crystal & space group & system & experiment & theory & result \\
\hline
AgCuMnSiTe$_4$ & I$\bar{4}$, #82 & - & - & HSEsol & volume 28.2 A^3/atom \\
V$_3$S$_4$Se$_2$ & P3m1, #156 & at the lattice parameters of Sn$_3$S$_4$Se$_2$ & - & r2SCAN+D3(BJ) & density of states within about 0.2 eV of the Fermi energy 0.782 states/eV per atom; spin polarisation near the Fermi level 85.64 %; highest spin magnetic moment among all atomic sites 1.504 Bohr magnetons \\
N & C2/c & at 8 GPa & N2 (Pa-3): optical gap = 8.5 eV (film, 6 K, VUV absorption) & PBEsol+D3(BJ) & calculated band gap 5.73 eV \\
ilmenite-type ZnTiO3 & R-3 & - & - & HSE06 & volume 10.3 A^3/atom \\